With DFT (PBEsol), we obtain for a neutral vacant arsenic site (VAs) (5-fold site) in La2Ir4GaAs3 in P-4m2 (supercell size: 30 atoms) a DOS near E_F (about ±0.4 eV) of 0.516 states/eV per atom.
Calculations on a Ti3Mo5(010) slab in C2/m (film thickness 9.0 Å) with HSE06 hybrid DFT yield a WF of 4.67 eV.
With SOGGA, we obtain for a neutral gallium-on-arsenic antisite defect (GaAs) (next to 4 Al) in ordered Ga0.75Al0.25P0.75As0.25 in Pmm2 (supercell size: 32 atoms) (remark: doubtful: the moment doesn't fit the electron count, so bands are partly filled on this k-mesh) a total spin magnetic moment of the cell of 1 μB and a highest spin magnetic moment among all atomic sites of 0.176 μB.
With r²SCAN+SOC, we obtain for Cd substituting for Au in Ba2AuZn3 in Fmmm (1 in 4) a DOS near E_F (about ±0.4 eV) of 0.705 states/eV per atom.
Calculations on a neutral vacant antimony site (VSb) (site 3 of 3) in ordered In0.2Al0.8Sb in I-4m2 (supercell size: 30 atoms) with HSE06 hybrid DFT (remark: doubtful: the run may have ended in a false, metastable or unconverged electronic or spin state) yield a calculated largest E_g near the Fermi energy of 0.413 eV, a calculated gap between the highest occupied and lowest unoccupied levels of 0.000 eV, a total spin magnetic moment of the cell of 0.000 μB and a highest spin magnetic moment among all atomic sites of 0.000 μB.
With MACE-MPA-0+D3(BJ) (machine-learned potential), we obtain for ordered Sr0.5Ca2.5Ga2P4 in C2 an E_f of -0.91 eV per atom.
With HSE06 hybrid DFT, we obtain for a Gd2CCl(11-20) slab in R-3m (film thickness 5.5 Å) a calculated bandgap of 0.00 eV.
Calculations on boron on the carbon site (BC) in SnSi3CGe3 in Pmm2 (1-in-4 replacement) with r2SCAN meta-GGA yield a DOS near E_F (about ±0.4 eV) of 0.095 states/eV per atom.
Calculations on the (0001) surface of Fe in R-3m (7.7 Å film) with DFT-LDA yield a calculated bandgap of 0.00 eV. As measured, bulk Fe (Im-3m) has a band gap of 0 eV (a metal, no gap).
Calculations on a CaTa2O6(010) slab in C2/m (film thickness 5.7 Å) with r²SCAN+D3(BJ)-ATM yield a surface energy σ of 1.26 J/m^2.
Calculations on the (010) surface of NiCu2Sn4 in C2/m (6.2 Å film) with r²SCAN+rVV10 yield a WF of 4.53 eV.
Calculations on a neutral Se vacancy (site 2 of 2) in In2TeSe in P3m1 (32-atom cell, from the pure elements) with r²SCAN+D3(BJ) yield an E_f of 3.04 eV.
Calculations on an Au3InAl(100) slab in P21/m (film thickness 10.8 Å) with r²SCAN-L (remark: doubtful: the cells may differ in a second way, such as a distortion that only some of them made, so their differences needn't come from the stated change) yield a DOS near E_F (about ±0.2 eV) of 0.282 states/eV per atom.
Calculations on a slab cut parallel to the (100) plane of Ti2Al3 (around 8 Å thick, {110} surface in the parent cubic setting, substitutional Ge on the outermost Al sites) with DFT (PBEsol) yield an average distance from each atom to its closest neighbor of 2.680 Å, a geometric thickness (center to center of the outermost atoms) of 6.694 Å and a nearest-neighbour separation between a substitutional atom and the host film of 2.629 Å.
With HSE06 hybrid DFT, we obtain for a wolframite-type MgMoO4(001) slab (film thickness 9.8 Å) a calculated bandgap of 4.65 eV. Measurements on bulk MgMoO4 (C2/m) find a band gap of 4.97 eV (single crystal, optical absorption edge).
Calculations on a neutral vacant indium site (VIn) in LaRhIn in P31m (supercell size: 27 atoms) with r²SCAN+SOC yield a DOS near E_F (about ±0.4 eV) of 0.698 states/eV per atom.
Calculations on a slab cut parallel to the (110) plane of Hf3RuZn2 (thickness ≈ 9 Å, Co substituted for the outermost Ru) with DFT (PBEsol) yield a calculated bandgap of 0.00 eV.
Calculations on zirconium on the tantalum site (ZrTa) in NaBa3TaO6 in R-3c (1-in-4 replacement) with HSEsol yield a calculated largest E_g near the Fermi energy of 4.758 eV, a calculated gap between the highest occupied and lowest unoccupied levels of 0.000 eV, a total spin magnetic moment of the cell of 1 μB and a highest spin magnetic moment among all atomic sites of 0.130 μB.
With r2SCAN meta-GGA, we obtain for a neutral vacant nitrogen site (VN) (site 1 of 8) in ordered YSc0.75In0.25N2 in R3m (48-atom supercell, referenced to the pure elements) (remark: doubtful) an E_f of 2.47 eV.
With PET-MAD-S 1.6 (machine-learned potential), we obtain for PdAu4In in C2/m a volume of 17.7 A^3/atom.
Calculations on ordered RbMg0.5Cd0.5F3 in Fm-3m with BLYP+D3(BJ) yield an electron effective mass m* of 0.50 m_0.
With rev-vdW-DF2, we obtain for Mg2ZnSSe2 in Cmc21 a calculated min. direct gap of 2.208 eV.
With HSEsol, we obtain for a CaTlSbCl6(11-20) slab in P312 (film thickness 7.0 Å) a calculated bandgap of 4.23 eV.
With DFT-LDA, we obtain for a neutral Cu vacancy in CaCu2Al in P63/mmc (32-atom cell, from the pure elements) (remark: doubtful: it includes the strain energy of another functional's geometry) an E_f of 1.07 eV.